formula & space group & system & functional & remark & result & experimental value \\
\hline
tetragonal O$_{3}$W & P4/nmm & +2.25% [001] uniaxial strain & r²SCAN+rVV10 & doubtful & electron effective mass 0.26 m_0 & unstrained O3W (P21/c): electron mass 0.9 m_e (298 K, approximate value) \\
hexagonal O$_{3}$Y$_{2}$ & P$\bar{3}$m1 & - & HSE06 & - & calculated direct gap E$_{g}$,dir 5.906 eV & O3Y2 (cubic, Ia-3): band gap 5.6 eV \\
MgNi$_{3}$O$_{4}$ & Pm$\bar{3}$n & - & PBE & - & average volume per atom 9.5 Å3/atom & - \\
O$_{6}$TiZr$_{2}$ & P$\bar{3}$m1 & - & PBE & - & calculated direct gap E$_{g}$,dir 2.008 eV & - \\
FePdAgIn & F-43m & - & r²SCAN & - & DOS at the Fermi level 0.487 states/eV per atom; mean Fermi speed 5.241 10⁵ m/s; spin polarisation of the electronic states near the Fermi level -41.82 %; largest local magnetic moment (spin contribution) 3.312 Bohr magnetons & - \\
CrFeCo2N4 & Cm & - & MACE-MPA-0 (machine-learned potential) & - & G$_{VRH}$ 37.90 GPa; aggregate Young's modulus Y (VRH) 98.92 GPa; ν$_{VRH}$ 0.305; polycrystalline longitudinal elastic wave velocity v$_{l}$ 4.693 km/s; transverse elastic wave velocity in the polycrystal 2.486 km/s; Debye temperature from elastic constants 390.1 K & - \\
Sb2Sr2CaFe2O8 & I4/mmm & - & PBE+D3(BJ) & - & mean density of states in a window of roughly ±0.4 eV centred on E$_{F}$ 0.295 states/eV per atom; spin polarisation of the electronic states near the Fermi level -50.38 %; largest local magnetic moment (spin contribution) 2.160 Bohr magnetons & - \\
C$_{6}$Yb & P6$_{3}$/mmc & -1.5% (0001) biaxial strain & r²SCAN & - & calculated electronic band gap 0.00 eV & unstrained C6Yb (P63/mmc): band gap 0 eV (a metal, no gap) \\
AlCuTi & P3m1 & - & PBE & - & average volume per atom 15.0 Å3/atom & - \\
PbSn$_{4}$ & I$\bar{4}$m2 & - & PBEsol & doubtful & mean density of states in a window of roughly ±0.2 eV centred on E$_{F}$ 0.130 states/eV per atom & - \\
CsF$_{7}$Ni$_{2}$ & Cmmm & - & PBE+U & - & largest local magnetic moment (spin contribution) 2.250 Bohr magnetons & - \\
AgIn$_{5}$Te$_{8}$ & C2 & 2 GPa & PET-OMat-S (machine-learned potential) & - & average volume per atom 34.2 Å3/atom & - \\